(110)-oriented MnZnPd2 surface (space group #47), 4.5 Å thin film
functional: DFT (PBE)
nearest-neighbor distance averaged over all atoms: 2.620 angstrom
slab thickness d between the centres of the outermost atoms: 2.482 angstrom
shortest interatomic contact: 2.612 angstrom

GaAs, (110) film, about 10 Å thick
functional: HSE06@PBE
E_vac − E_CBM: 3.94 eV

(010)-oriented CdHg4ZnSe6 surface (space group #8), 6.4 Å thin film
functional: DFT (PBEsol)
E_vac − E_CBM: 4.46 eV

Pb3Ge2Si (space group P3m1), neutral Pb vacancy (next to 4 Ge), 24-atom cell
functional: DFT (PBE)
average displacement of first-nearest-neighbor atoms away from the defect site: -0.905 angstrom
maximum host-atom displacement: 3.146 angstrom

zinc-blende cadmium oxide
functional: hybrid DFT (HSE06)
theoretical min. direct gap: 0.989 eV
expt.: CdO (Fm-3m): smallest direct gap 2.22 eV (polycrystal, optical, degenerate n-type, annealed at 800 C, Burstein shifted, photocurrent spectroscopy)

LaRhGe3 (space group I4mm)
functional: DFT (PBEsol)
D(E) averaged from about 0.2 eV below to about 0.2 eV above EF: 0.316 states/eV per atom

SiO2 (silica) (space group #5), Al on the Si site (Al_Si) (site 3 of 3), substitution level 1/8
functional: DFT (r2SCAN)
total magnetic moment per cell: 1 μ_B
maximum local spin moment: 0.159 μ_B

(110)-oriented Sc2AlN3 surface (space group #139), 6.6 Å thin film
functional: DFT (PBE)
nearest-neighbor distance averaged over all atoms: 2.065 angstrom
slab thickness d between the centres of the outermost atoms: 4.441 angstrom
shortest interatomic contact: 1.953 angstrom

rosiaite-type strontium metaantimonate, neutral O self-interstitial (O_i), simulation box of 27 atoms
functional: HSE06@PBE
theoretical max. energy gap near EF: 3.764 eV
theoretical energy gap between occupied and unoccupied states: 3.764 eV
expt.: undoped SrSb2O6 (P-31m): band gap 5.0 eV (powder, optical)

MgCdSn2O6 (space group #146), neutral vacant Cd site (Va_Cd), simulation box of 40 atoms
functional: DFT (PBEsol)
total magnetic moment per cell: 2 μ_B
maximum local spin moment: 0.237 μ_B

Ir2PtNiSi4 (space group Pm), neutral Ir-on-Pt antisite, 32-atom cell
functional: DFT (PBEsol)
D(E) averaged from about 0.4 eV below to about 0.4 eV above EF: 0.247 states/eV per atom

(10-10)-oriented hcp cobalt surface, 8.5 Å thin film
functional: RPBE
remark: doubtful: it includes the strain energy of another functional's geometry
γ_surf: 2.71 J/m²
expt.: Co (β (HCP), P63/mmc): mean surface energy 2.1 J/m²

GeSi5 (space group #44)
functional: HSEsol
theoretical min. direct gap: 1.598 eV

In2Si2O7 (space group C2/m), (110) surface, 15.7 Å film
functional: HSE06@PBE
theoretical band gap Eg: 3.96 eV

MgAg3 (space group #139)
functional: DFT (PBE)
remark: doubtful: it includes the strain energy of another functional's geometry
formation energy: -0.15 eV/atom

A15 Mo3Os, neutral vacant Mo site (Va_Mo), supercell of 32 atoms, under molybdenum-rich conditions
functional: DFT (r2SCAN)
formation energy: 2.47 eV

Fe2Co4InSb (space group R-3m), Hg substituting for In, 1 in 4
functional: DFT (PBE)
a-axis length: 4.244 angstrom
c-axis lattice parameter: 20.76 angstrom
average distance from the dopant site to its 14 nearest neighbors: 2.776 angstrom
atomic volume change ΔΩ/Ω0: 0.060 %

PtInAl (space group I-4m2), Ag substituting for Pt, under +3.6% of biaxial strain in the (001) plane, 25% Ag
functional: DFT (PBEsol)
a-axis length: 4.510 angstrom
c-axis lattice parameter: 5.967 angstrom
average distance from the dopant site to its 8 nearest neighbors: 2.777 angstrom
atomic volume change ΔΩ/Ω0: 1.093 %

(11-20)-oriented ordered Ta0.5Nb0.5C surface (space group #187), 7.3 Å thin film
functional: DFT (LDA)
γ_surf: 2.70 J/m²

(0001)-oriented phenacite-type germanium nitride surface, 4.6 Å thin film
functional: DFT (PBE)
remark: doubtful: it includes the strain energy of another functional's geometry
γ_surf: 2.02 J/m²

MoW5C3Si3 (space group #157)
functional: SCAN
remark: doubtful: it includes the strain energy of another functional's geometry
ΔH_mix relative to Mo2CSi (P-6m2) and W2CSi (P-6m2): -2.514 meV/atom

(100)-oriented Zr4AgCu surface (space group #12), 11.4 Å thin film
functional: DFT (LDA)
D(E) averaged from about 0.2 eV below to about 0.2 eV above EF: 1.431 states/eV per atom

rock-salt barium oxide
functional: LAK
theoretical band gap Eg: 2.36 eV
expt.: band gap 4.2 eV (single crystal)

CdMg2ZnS2Se2 (space group #35)
functional: DFT (PBEsol)
V/N: 23.9 Å^3/atom